Calculated properties

trigonal Hg1 S3 Te3 Zn5 (P3m1), Al_Zn defect (site 1 of 5), 1 out of 15; DFT (r2SCAN) (remark: doubtful); total magnetic moment per cell: 0.396 Bohr magnetons; largest atomic spin magnetic moment: 0.039 Bohr magnetons
InGa3Al2N6 (P31m), neutral N vacancy (next to 2 Al, 1 Ga and 1 In), 36-atom cell; hybrid DFT (HSE06); mean outward displacement of first-shell atoms from the defect site: -0.036 Å; max. displacement of host atoms: 0.154 Å
half-Heusler ZrRhSb; DFT (PBEsol); compression modulus: 152 GPa
orthorhombic Cr1 In2 O8 Te1 (010) (Cmmm), 10.3 Å thick layer; hybrid DFT (HSE06); calculated band-gap energy: 1.5 eV
Mo1 Ta1 W1, (100)-oriented film, thickness t ≈ 13 Å; SCAN+rVV10; work function φ: 4.3 eV
orthorhombic Al1 In1 Se3 (Cmc2₁), neutral Se_Al defect, 30-atom simulation cell; r2SCAN+D3(BJ); calculated largest energy gap near the Fermi level: 0.452 eV; calculated E_gap (HOMO-LUMO): 0.452 eV
hexagonal silver aluminate (101̄0) (P6₃/mmc), 12.5 Å thick layer; DFT (PBEsol); electron affinity (EA): 4.1 eV
monoclinic Ir2 Rh1 Te6 (110) (C2/m), 7.9 Å thick layer; TASK; work function φ: 4.9 eV
monoclinic Cu2 Si1 Te3 (010) (Cc), 12.5 Å thick layer; DFT (PBEsol); surface energy: 0.4 J/m²
monoclinic As2 Ga6 N3 Sb1 (Cm), Fe_Ga defect (site 4 of 6), 1 out of 18; MACE-MPA-0 (machine-learned potential); energy of substitution: 0.8 eV
rhombohedral Co4 Pd1 (112̄0) (R3̄m), 6.3 Å thick layer; DFT (r2SCAN); electronic DOS in a window of about ±0.2 eV centered on the Fermi energy: 0.803 states/eV per atom; spin polarisation near the Fermi level: -65.17 %; largest atomic spin magnetic moment: 2.136 Bohr magnetons
orthorhombic Nb1 Si6 Ti2 (C222), As_Si defect (14-fold site), 1 out of 24; DFT (r2SCAN); energy of substitution: -0.2 eV
hexagonal Y1 Zr11 (P6/mmm); DFT (r2SCAN); electronic DOS in a window of about ±0.4 eV centered on the Fermi energy: 1.163 states/eV per atom
trigonal Ba1 Cu2 Se2 (112̄0) (P3̄m1), 10.4 Å thick layer; DFT (LDA); calculated Eg^dir: 0.631 eV; vs measured: bulk Ba1 Cu2 Se2 (Pnma): band gap = 1.8 eV (powder, 295 K, diffuse reflectance)
orthorhombic Cd1 Te3 Zn2 (100) (Cmc2₁), 6.6 Å thick layer; CHGNet 0.3.0 (machine-learned potential); surface energy: 0.1 J/m²
tetragonal Al1 In4 P5 (100) (I4̄m2), 8.2 Å thick layer; DFT (r2SCAN); surface energy: 0.8 J/m²